DFT results

formula & symmetry & measured & functional & remark & result \\
\hline
KCu₃O₂ & R3m & - & r2SCAN & - & ρ 3.23 g/cc; energy relative to competing phases 61 meV/atom; atomisation energy per atom 3.78 eV atom⁻¹ \\
TiVO4 & Pmc21 & - & r2SCAN+U & - & G 59 GPa; Young modulus 146 GPa \\
Y(BH₄)Br₂ & Imm2 & - & r2SCAN+rVV10 & - & volume per atom 16.8 Å³ per atom \\
Co(NH2)2 & Ibam & - & r2SCAN+rVV10 & - & magnetic moment per atom 0.00 μB/atom \\
NaCrTe₂ & Fd3̄m & NaCrTe2 (P-3m1): saturation moment per atom 0.65 μB (single crystal, in a saturating field, 2 K, SQUID magnetometry) & r2SCAN & - & magnetic moment per atom 0.75 μB/atom \\
CsB₃O₅ & Cc & CsB3O5 (P212121): optical gap 7.42 eV (absorption edge) & G0W0 with the Bethe-Salpeter equation (from r2SCAN) & estimated for the indirect exciton, with the direct one at 7.27 eV & calculated Eg^opt (G0W0+BSE) 7.11 eV \\
CdB2O4 & C2/c & - & r2SCAN+rVV10 & - & volume per atom 10.4 Å³ per atom \\
BaNbN2 & P4/nmm & - & r2SCAN & - & ρ 6.25 g/cc; energy relative to competing phases 126 meV/atom; atomisation energy per atom 5.66 eV atom⁻¹; electronic density of states at the Fermi level N(EF) 0.51 per eV per atom \\
RbKS & Pnma & - & HSE06 & - & calculated Eg 3.29 eV \\
PbLa₂S₄ & I4̄2d & - & r2SCAN & - & bulk modulus 68 GPa \\
tetragonal Mg₂TiO₄ & - & Mg2TiO4 (alloy, Fd-3m): formation enthalpy -2163 kJ/mol, or -3.203 eV/atom (298 K, quoted from thermochemical tables) & r2SCANh & - & formation energy -3.19 eV atom⁻¹ \\
Li₃NiCoO₅ & P1̄ & - & r2SCAN+U & - & ρ 4.56 g/cc; energy relative to competing phases 30 meV/atom \\
LaFe₄As₂ & P4₂/mnm & - & r2SCAN & - & maximum atomic magnetic moment μ_max 2.86 Bohr magnetons; saturation magnetization 1.10 T; abs((N_↑ − N_↓)/(N_↑ + N_↓)) at EF 55 %; FM stabilisation energy against the most favourable competing order 40 meV per magnetic atom \\
Yb2O2Se & P-3m1 & - & the free ion's multiplets & - & theoretical free-ion effective moment per f ion at 300 K 4.5 Bohr magnetons \\
CaHfTa₂O₈ & P2 & - & HSE06 & - & calculated Eg 5.83 eV \\
SrV₃S₆ & C2/m & - & r2SCAN & - & formation energy -1.42 eV atom⁻¹ \\